Computed values

* Al2Ga2N3P [Pm]: PET-MAD-S 1.6 (machine-learned potential) bulk elastic modulus 160 GPa
* Cu2Se [Fm-3m], constrained to the Cu2S lattice: DFT-PBE bulk elastic modulus 154 GPa
* Al3AsSb2 [P-4m2]: DFT-PBE bulk elastic modulus 54 GPa
* Ga3Al2Sb3As2 [R3m]: MACE-MPA-0 (machine-learned potential) bulk elastic modulus 54 GPa
* Al2MnNi3 [P4/mmm]: PET-OMat-S (machine-learned potential) bulk elastic modulus 154 GPa
* AlGaInP3 [Cm]: PET-MAD-S 1.6 (machine-learned potential) bulk elastic modulus 75 GPa
* La2PbSnO6 [R-3]: SevenNet-l3i5 (machine-learned potential) bulk elastic modulus 89 GPa
* α-Th, input structure in space group I4/mmm: DFT (r2SCAN) bulk elastic modulus 54 GPa [experiment: bulk modulus 57.7 GPa (fcc)]
* GdYPt2Sn2 [R3m]: PET-OMat-S (machine-learned potential) bulk elastic modulus 87 GPa
* MgCo4O5 [I-4m2]: PET-OMat-S (machine-learned potential) bulk elastic modulus 123 GPa
* Al3Rh [Pm-3m]: DFT-PBE bulk elastic modulus 138 GPa
* AlInSb2 [P-4m2]: DFT-PBE bulk elastic modulus 44 GPa
* BaNbO2S [P4/mmm]: MACE-MPA-0 (machine-learned potential) bulk elastic modulus 115 GPa
* GeO6SnZn2 [R3]: rigid-ion Morse (force field) bulk elastic modulus 210 GPa
* AlCuTi [I4mm]: DFT-PBEsol bulk elastic modulus 133 GPa
* Pd3Fe [C2/m]: MACE-MPA-0 (machine-learned potential) bulk elastic modulus 164 GPa [experiment: Pd3Fe (atomically ordered cubic (Cu3Au type), Pm-3m): bulk modulus 188 GPa (single crystal, high-pressure single-crystal neutron diffraction)]
* rock-salt NZr [Fm-3m]: DFT-PBE bulk elastic modulus 250 GPa [experiment: bulk modulus 248 GPa]
* AlAsGaSb [Pmm2]: rev-vdW-DF2 bulk elastic modulus 56 GPa
* HfN2Zr [Pmmn]: PET-OMat-S (machine-learned potential) bulk elastic modulus 238 GPa
* AgCu5Sb2 [Amm2]: SevenNet-l3i5 (machine-learned potential) bulk elastic modulus 87 GPa
* Cd2STe [P-4m2]: LAK bulk elastic modulus 44 GPa
* MgPb2SeTe2 [P-3m1], constrained to the Pb2CdSeTe2 lattice: PET-OMat-S (machine-learned potential) bulk elastic modulus 40 GPa
* AlGa3N4 [Pm]: GFN1-xTB (tight binding) bulk elastic modulus 97 GPa
* CsPbCl2Br [P4/mmm]: PET-OMAD-S+D3(BJ) (machine-learned potential) bulk elastic modulus 25 GPa
* InGaAsSb [Pmm2]: PET-OMAD-S (machine-learned potential) bulk elastic modulus 50 GPa
* delta-NTa [Fm-3m]: DFT (LDA) bulk elastic modulus 378 GPa [experiment: NTa (P-6m2): bulk modulus 369 GPa (powder, synchrotron XRD in a diamond anvil cell to 41 GPa)]
* wurtzite AsIn [P6_3mc]: GFN1-xTB (tight binding) bulk elastic modulus 53 GPa [experiment: AsIn (zincblende, F-43m): bulk modulus 60 GPa]
* HfO6SnSr2 [P4/mmm], external pressure of 6 GPa: PET-OMat-S (machine-learned potential) bulk elastic modulus 181 GPa
* GaInAl2N4 [P4/mmm]: DFT-PBEsol bulk elastic modulus 221 GPa
* CNNbTi [P4/mmm]: rev-vdW-DF2 bulk elastic modulus 298 GPa
* AlBP2 [R3m]: DFT (LDA) bulk elastic modulus 112 GPa
* CoNiSn [P3m1]: PET-OMat-S (machine-learned potential) bulk elastic modulus 147 GPa